DFT results

Li3YAs2 (P-3m1) by PBE => net magnetic moment 0.00 μB per atom
Cs2KFeF6 double perovskite by r²SCAN => formation energy -2.96 eV per atom
MnGe (P213) by r²SCAN => largest atomic moment 3.19 μB, magnetisation 0.00 T, size of the spin polarisation at Fermi level 0.0 %, lead of parallel spins over the best other order -18.9 meV per magnetic atom [lab value: ordered moment = 1.81 μB (B20, for Mn, neutron powder diffraction), saturation moment per atom = 0.95 μB (B20, in a saturating field, 5 K, approximate; field-induced technical saturation above about 13 T, helimagnet, magnetization curves)]
Li5Al3V2O10 (P1) by r²SCAN+U => formation energy -2.78 eV per atom
RbNaSi2H6 (R-3) by HSE06 => computed band gap 3.56 eV
GdPt2Si2 (P4/nmm) by r²SCAN => density 11.57 g/cm³, energy above competing phases -74 meV/atom, cohesive energy 6.10 eV/atom, states at Fermi level 0.44 per eV per atom
Cs2GeRnF6 (I4/mmm) by HSE06 => computed band gap 7.01 eV
NiHPO4·H2O (Cc) by r²SCAN+U+rVV10 => formation energy -1.64 eV per atom